{"compound": "C5BCl2MnO5", "space_group": "Fdd2", "method": "HSE06+D3", "computed direct gap Eg,dir [eV]": 5.107}
{"compound": "lithium hexafluorohafnate", "space_group": "P-31m", "system": "at 9 GPa", "method": "GW (G0W0@HSE06)", "computed direct gap Eg,dir [eV]": 12.90}
{"compound": "CdZn3Se4", "space_group": "I-42m", "method": "DD-RSH-CAM", "computed direct gap Eg,dir [eV]": 2.524, "measured": "CdZn3Se4 (alloy, F-43m): band gap 2.46 eV (film, 15 K, photoluminescence)"}
{"compound": "Ga4In2SeS5", "space_group": "Cm", "system": "+5.4% shear strain between [010] and [100]", "method": "CAM-B3LYP", "computed direct gap Eg,dir [eV]": 4.610}
{"compound": "Mn2SiSe4", "space_group": "I-42m", "method": "DD-r2SCANH", "computed direct gap Eg,dir [eV]": 3.229, "largest local magnetic moment (spin contribution) [μ_B]": 4.349}
{"compound": "CuPS3", "space_group": "P42/mnm", "system": "at 4 GPa", "method": "hybrid DFT (HSE06)", "computed direct gap Eg,dir [eV]": 2.412, "harmonic mean of the directional hole effective masses [m_0]": 1.273, "measured": "CuPS3 (P42/mnm) at ambient pressure: band gap 2.2 eV (298 K, UV-vis diffuse reflectance)"}
{"compound": "Cd5ZnSe5Te", "space_group": "P3", "method": "ωB97X", "computed direct gap Eg,dir [eV]": 5.617}
{"compound": "barium squarate", "space_group": "I41/amd", "method": "PBE0", "computed direct gap Eg,dir [eV]": 6.409}
{"compound": "YLaNa2Te4", "space_group": "P2/m", "method": "hybrid DFT (HSE06)", "computed direct gap Eg,dir [eV]": 1.975}
{"compound": "C22H24S2", "space_group": "P-1", "method": "HSE06+D3", "computed direct gap Eg,dir [eV]": 3.544}
{"compound": "C8H14O4", "space_group": "P1", "system": "at 1 GPa", "method": "SOGGA11", "computed direct gap Eg,dir [eV]": 5.132}
{"compound": "CdAgCuGeSe2Te2", "space_group": "P1", "system": "+1% uniaxial strain along [010]", "method": "DFT (r2SCAN)", "remark": "doubtful: the gap is so narrow that the bands may be crossed or inverted", "computed direct gap Eg,dir [eV]": 0.110}
{"compound": "PbZrO3", "space_group": "R-3", "method": "DD-RSH-CAM", "computed direct gap Eg,dir [eV]": 5.424}
{"compound": "xenon", "space_group": "P63/mmc", "system": "at 1.5 GPa", "method": "HSEsol", "computed direct gap Eg,dir [eV]": 7.296, "harmonic mean of the directional hole effective masses [m_0]": 1.179, "measured": "Xe (Fm-3m) at ambient pressure: band gap 9.3 eV (6 K, Wannier fit to the exciton series in reflectivity)"}
{"compound": "Zn3MgSeTe3", "space_group": "Amm2", "method": "hybrid DFT (HSE06)", "computed direct gap Eg,dir [eV]": 1.627}
{"compound": "NbNO2F6", "space_group": "C2/m", "system": "on the lattice of VNO2F6", "method": "DD-RSH-CAM", "computed direct gap Eg,dir [eV]": 10.02}